Calculated properties

We ran r2SCAN+D3(BJ) on As2OSeS in P1 and found that its density is 4.263 g/cm³, its mean distance to the nearest neighbour is 2.115 Å, its lattice constant a is 4.363 Å, its lattice constant b is 5.566 Å, its lattice constant c is 9.035 Å and its mean distance from S to its 2 nearest neighbours is 2.299 Å.
We ran HSE06 on MgScGe2 in P4/mmm, tetragonal (remark: without LO-TO splitting) and found that its top optical phonon is 274 cm-1.
We ran r2SCAN+D3(BJ)-ATM on YScGe2O7 in C2, monoclinic (ε_biax = -2.4% in the (001) plane) and found that its energy relative to the unstrained cell is 9.605 meV/atom and its mean in-plane stress, positive in tension is -5.008 GPa.
We ran PET-MAD-S 1.6+D3(BJ) (machine-learned potential) on Bi4P2Se3 in P-3m1, trigonal and found that its energy of formation is -0.19 eV/atom.
We ran MS0 on HfRu2Si2 in I4/mmm, tetragonal and found that its density of states within about 0.2 eV of the Fermi level is 0.294 states/eV per atom.
We ran HSE06 on MnPt8 in I4/mmm, tetragonal (strained +4.5% in shear between [100] and [001]) and found that its theoretical band gap is 0.00 eV.
We ran r2SCAN+D3(BJ) on TaPt2Se5Te in Cm and found that its theoretical band gap is 0.00 eV.
When Y2HfAs3 in P-3m1, trigonal is calculated with HSE06, the theoretical band gap is 0.00 eV.
When C49 hafnium disilicide in Cmcm, orthorhombic (ε_biax = +1.5% in the (010) plane) is calculated with HSE06, the lowest optical phonon at the zone centre (negative if imaginary) is 103.9 cm⁻¹.
When Ag2CdSnSSe3 in Cm, monoclinic is calculated with HSE06, the energy of formation is -0.45 eV/atom.
We ran r2SCAN+D3(BJ) on CdSrMgMoO6 in F-43m and found that its energy of formation is -2.36 eV/atom.
When Fe2CrCSn in P4/mmm, tetragonal (-1.5% axial strain in the [001] direction) is calculated with mBEEF, the volume is 12.1 Å³/atom.
When BeAg2TiSe4 in I-4, tetragonal is calculated with LDA, the volume is 21.9 Å³/atom.
We ran WC on GaTaO4 in Cmmm and found that its mean electron mass is 0.60 m_e.
When Co2MnAl in P4/mmm, tetragonal is calculated with PBEsol, the volume is 11.1 Å³/atom.
We ran r2SCAN+rVV10 on BN in Fmm2 (+5.4% shear strain between [001] and [010]) and found that its energy relative to the unstrained cell is -0.308 meV/atom and its shear stress is -0.193 GPa.
We ran PET-OMat-S (machine-learned potential) on BaCaSi4 in I-4m2, tetragonal (remark: without LO-TO splitting) and found that its top optical phonon is 467 cm-1.
When SrAsH in P21/m, monoclinic (ε_biax = -1.6% in the (010) plane) is calculated with HSE06, the theoretical band gap is 1.17 eV.
When Rb2PdH6 in Fm-3m, cubic (uniaxial [110] strain of +1.6%, laterally clamped) is calculated with PET-OMat-S+D3(BJ) (machine-learned potential), the energy relative to the unstrained cell is 0.338 meV/atom and the uniaxial stress, positive in tension is 0.403 GPa.
We ran PET-OMat-S (machine-learned potential) on TiRh2Al3 in P4/mmm, tetragonal and found that its shear modulus (Hill average) is 83.99 GPa, its Young's modulus (Hill average) is 211.6 GPa, its elastic constant C11 is 261.7 GPa, its elastic constant C12 is 81.61 GPa, its elastic constant C13 is 108.5 GPa and its elastic constant C33 is 203.6 GPa.
When InGa4As3NSb in Cm, monoclinic is calculated with PBEsol, the volume is 21.9 Å³/atom.
When fluorite-type SrCl2 in Fm-3m (-4.5% biaxial strain in the (001) plane) is calculated with HSE06@PBE, the theoretical band gap is 6.43 eV. In the lab, unstrained SrCl2 (Fm-3m) shows a band gap of 7.5 eV.
When Ga4Te2SeS in R3m, rhombohedral is calculated with PET-MAD-S 1.6+D3(BJ) (machine-learned potential) (remark: without LO-TO splitting), the top optical phonon is 310 cm-1.
We ran r2SCAN+D3(BJ) on HfTi3O8 in P2/m, monoclinic and found that its energy of formation is -3.42 eV/atom.
When Ca3Al2O6 in I4/mmm is calculated with vdW-DF2, the elastic constant C13 is 60.82 GPa, the elastic constant C33 is 247.2 GPa, the elastic constant C44 is 71.47 GPa and the Poisson's ratio (Hill average) is 0.295.
When Al2In2N2PAs in Pmm2, orthorhombic (ε_biax = +2% in the (100) plane) is calculated with HSE06, the volume is 18.1 Å³/atom.
We ran PBEsol on B19 MoIr (-2% axial strain in the [001] direction) and found that its lowest optical phonon at the zone centre (negative if imaginary) is 103.5 cm⁻¹.
When Mn2InSn in P4/mmm, tetragonal is calculated with PBEsol+SOC (remark: not the ground state), the density of states within about 0.2 eV of the Fermi level is 0.706 states/eV per atom, the largest spin moment on one atom is 2.953 μB and the largest orbital moment on one atom, in size is 0.032 μB.
When Se (selenium) in Cmcm, orthorhombic is calculated with optB88-vdW (remark: without LO-TO splitting), the top optical phonon is 355 cm-1. In experiments on Se (P3221), the highest zone-centre phonon is 237 cm⁻¹ (Raman-active A1 mode).
We ran rVV10 on Nb4TeSe in Imma and found that its density of states within about 0.4 eV of the Fermi level is 0.646 states/eV per atom, its shear modulus (Hill average) is 27.08 GPa, its Young's modulus (Hill average) is 71.36 GPa, its highest zone-centre vibration of the computed cell is 249.4 cm⁻¹, its energy of mixing from Nb2Se and Nb2Te in the P4/nmm structure is -2.433 meV/atom and its Poisson's ratio (Hill average) is 0.318.
We ran PBEsol on NaAgO2 in C2/c, monoclinic (remark: without LO-TO splitting) and found that its top optical phonon is 582 cm-1.
When Hf4PdAg in Cmmm is calculated with r2SCAN+SOC, the volume is 19.8 Å³/atom.